First-principles data

| crystal | space group | case | method | result | lab value |
|---|---|---|---|---|---|
| ordered MoS₀.₅SeTe₀.₅ | P3m1, #156 | substitutional phosphorus impurity at the tellurium site (P_Te), 1 in 4 | PBE+D3(BJ) | lattice constant a 3.284 Å; lattice constant c 12.60 Å; mean distance from the doped site to its 3 nearest neighbours 2.450 Å; change in volume per atom -2.071 % | - |
| Ni₂Pd₄Si₃(010) surface | Amm2, #38 | 10.6 Å film | PBE | density of states within about 0.2 eV of the Fermi level 0.304 states/eV per atom | - |
| orthorhombic arsenic | - | - | LDA | density of states within about 0.2 eV of the Fermi level 0.090 states/eV per atom | - |
| lanthanum tantalate (LaTaO₄) | C2/m, #12 | - | PBE | volume 16.9 Å³/atom | LaTaO4 (Cmc21): volume 13.70 Å³/atom (diffraction) |
| NbNiSi | F4̄3m, #216 | - | PBEsol | computed band gap 0.00 eV | - |
| tantalum(V) nitride (Ta₃N₅) | Cmcm, #63 | (001) facet, 10.2 Å film | PBEsol | surface energy 1.90 J/m2 | - |
| SSeSn | P2/m, #10 | ultrathin sheet, 1 layer | HSE06@PBE | electron affinity 5.11 eV | - |
| GaAlBi2 | P-4m2 | - | PBEsol | lattice constant a 4.489 Å; lattice constant c 6.349 Å | - |
| Au₂In₂SbSn | Pmm2, #25 | - | PBEsol | density of states within about 0.4 eV of the Fermi level 0.403 states/eV per atom | - |
| Fe3Co2 | Fmmm | (010) surface, 7.9 Å film | PET-OMat-S (machine-learned potential) | surface energy 2.37 J/m2 | - |
| ordered InSe₀.₇₅S₀.₂₅ | Cm, #8 | - | HSE06@PBE | computed band gap 1.03 eV | - |
| C₂WZr(112̄0) surface | P6̄m2, #187 | 4.6 Å film | PBEsol | mean distance to the nearest neighbour 2.075 Å; distance between the film's outermost nuclei 3.175 Å; shortest distance between two atoms 1.978 Å | - |